Simulation summary

Compound; Symmetry; Case; Method; Remark; Result; measured
Zr₃HfO₈; Amm2; -; HSE06@PBE; -; calculated band-gap energy 6.2 eV; -
Y₄As₂Te₃; P-43m; -; PET-MAD-S 1.6 (machine-learned potential); -; minimum optical phonon frequency ω_min at the Γ point (imaginary modes negative) 25.36 cm^-1; -
BO₂N; -; nanosheet, uniaxial ΔL/L_0 = -1% along the in-plane direction orthogonal to a shortest lattice vector; rev-vdW-DF2; -; minimum optical phonon frequency ω_min at the Γ point (imaginary modes negative) 208.8 cm^-1; -
B1 vanadium(IV) carbide; -; biaxially strained by -0.8% in the (001) plane; DFT-r2SCAN; -; "DOS within ~0.2 eV of E_F 0.530 states/eV per atom; average Fermi velocity 4.935 10⁵ m/s; elastic strain energy 2.781 meV atom⁻¹; average in-plane stress (tensile positive) -6.206 GPa"; -
MoW₂O₉; Cmmm; -; HSE06@PBE; -; calculated band-gap energy 1.8 eV; -
AlInO₃; C2/m; -; DFT-PBE; -; electron effective mass 0.25 m_e; -
Ti₂N₂O; Cmc2₁; biaxially strained by -1% in the (100) plane; DFT-r2SCAN; -; electron effective mass 0.95 m_e; -
antiperovskite AlLa₃C; -; -; PET-OMat-S (machine-learned potential); -; "polycrystalline longitudinal elastic wave velocity v_l 4.295 km s⁻¹; transverse wave speed c_T in a polycrystalline solid 2.541 km s⁻¹; Debye temperature (elastic) 275.6 K"; -
Sc₂CdS₄; I-4; -; WC; -; bulk modulus B 25 GPa; -
ZnCd₄SeS₄; Cm; -2.4% [010] uniaxial strain; HSE06@PBE; -; calculated band-gap energy 1.8 eV; -
Si₂O₃H₂; R-3; +2.4% [0001] uniaxial strain; r2SCAN+D3(BJ); -; calculated min. direct gap 7.049 eV; -
ZnCdMg₂O₄; P4mm; -; RPBE+D3+U; -; calculated band-gap energy 0.5 eV; -
GaIn₂ScO₆; R3; biaxially strained by -1.5% in the (0001) plane; MACE-MPA-0 (machine-learned potential); -; "elastic strain energy 5.810 meV atom⁻¹; average in-plane stress (tensile positive) -5.189 GPa"; -
Nb4S3Se5; P3m1; -3% biaxial strain in the (0001) plane; GFN1-xTB (tight binding); -; cell volume per atom 16 Å³ per atom; -
silver monobromide (AgBr); F-43m; biaxially strained by +1% in the (001) plane; DFT-r2SCAN; -; "hole effective mass (harmonic mean over directions) 0.662 m_e; elastic strain energy 0.120 meV atom⁻¹; average in-plane stress (tensile positive) 0.060 GPa"; "unstrained AgBr (Fm-3m): hole mass 0.79 m_e (single crystal, polaron mass; one of two values from band anisotropy, cyclotron resonance)"
ReTiS₂Se₂; P-6m2; biaxially strained by -2.25% in the (0001) plane; vdW-DF; -; calculated band-gap energy 0.0 eV; -
GaScO₃; P6₃/mmc; biaxially strained by +2% in the (0001) plane; DFT-PBEsol; -; "hole effective mass (harmonic mean over directions) 1.022 m_e; elastic strain energy 7.609 meV atom⁻¹; average in-plane stress (tensile positive) 5.466 GPa"; -
Ag; Fm-3m; -; DFT-PBEsol; -; "Poisson's ratio ν_H in the Hill approximation 0.365; polycrystalline longitudinal elastic wave velocity v_l 3.914 km s⁻¹; transverse wave speed c_T in a polycrystalline solid 1.804 km s⁻¹; Debye temperature (elastic) 235.4 K"; Poisson's ratio 0.38 (298 K), longitudinal speed of sound 3.65 km/s (isotropic), transverse speed of sound 1.61 km/s (isotropic), Debye temperature 215 K (fcc)
ZrHfO₃Te; Pmm2; -; DFT-PBEsol; doubtful; electron effective mass 0.57 m_e; -
NbTaN₂; P3m1; -; DFT-PBEsol; -; "DOS within ~0.2 eV of E_F 0.254 states/eV per atom; average Fermi velocity 3.286 10⁵ m/s"; -
LaGa2; P6/mmm; -; DFT-PBEsol; -; "DOS within ~0.2 eV of E_F 0.548 states/eV per atom; average Fermi velocity 4.595 10⁵ m/s"; -
Ti₂Si₃C₃Sn₂; R3m; -; rVV10; -; DOS within ~0.2 eV of E_F 0.459 states/eV per atom; -
Sn₃MgO₄; P4mm; -; DFT (LDA); -; hole effective mass (harmonic mean over directions) 0.914 m_e; -
TiSiCSn; R3m; -; DFT-PBE; -; net magnetization 0.1 μB/atom; -
HfPbSr₂O₆; Fm-3m; -; DFT-PBEsol; doubtful; hole effective mass (harmonic mean over directions) 1.220 m_e; -
CdSiN₂; P3m1; pressure: 10 GPa; DFT (LDA); -; calculated band-gap energy 0.0 eV; -
PbGeSi₂O₈; Pm; -; DFT-PBEsol; -; calculated band-gap energy 0.7 eV; -
TaSSe; P-3m1; P-3m1 atomic arrangement with 25% mixed pairs; PBE+D3(BJ); -; "crystallographic density D_x 8.168 g cm⁻³; average nearest-neighbor distance 2.509 Å; unit-cell parameter a 3.362 Å; c-axis lattice parameter 24.26 Å"; -
Al₄CuPt; P4/mmm; -; MACE-MPA-0 (machine-learned potential); -; minimum optical phonon frequency ω_min at the Γ point (imaginary modes negative) 50.40 cm^-1; -
antiperovskite PdMn₃N; -; NM calculation; DFT-PBE; -; "unit-cell parameter a 3.783 Å; crystallographic density D_x 8.752 g cm⁻³; average nearest-neighbor distance 2.048 Å"; PdMn3N (Pm-3m): a = 3.979 Å (diffraction)
HfSSe; P3m1; biaxially strained by -3% in the (0001) plane; DFT (LDA); without LO-TO splitting; highest phonon wavenumber at q = 0 (without LO–TO splitting) 322 cm^-1; -
MnFe3Pt2Pd2; Pmmm; -; PET-OMat-S (machine-learned potential); -; cell volume per atom 14 Å³ per atom; -